{"formula": "monoclinic FrAlP2S7", "sg": "C2", "xc": "r²SCAN+rVV10 shifted to the HSE06 gap", "refractive index at long wavelengths": 2.17, "electronic permittivity": 4.73, "refractive index at 589 nm": 2.26, "birefringence at long wavelengths": 0.151, "birefringence at 589 nm": 0.188, "Abbe number": 19}
{"formula": "orthorhombic MoTe2", "sg": "Cmce", "xc": "r²SCAN+rVV10 shifted to the HSE06 gap", "refractive index at long wavelengths": 3.81, "electronic permittivity": 14.6, "refractive index at 589 nm": 4.69, "birefringence at long wavelengths": 0.856, "birefringence at 589 nm": 1.124, "onset of direct absorption at 1 per μm [eV]": 1.45, "experiment": "MoTe2 (2H, P63/mmc): refractive index = 4.84 (at 1550 nm, in the basal plane, spectroscopic ellipsometry), electronic permittivity = 20.3 (in the basal plane, infrared reflectivity); MoTe2 (P63/mmc): size of the birefringence = 1.54 (roughly, negative, for light of 1,550 nm, by spectroscopic ellipsometry, on exfoliated multilayer flakes)"}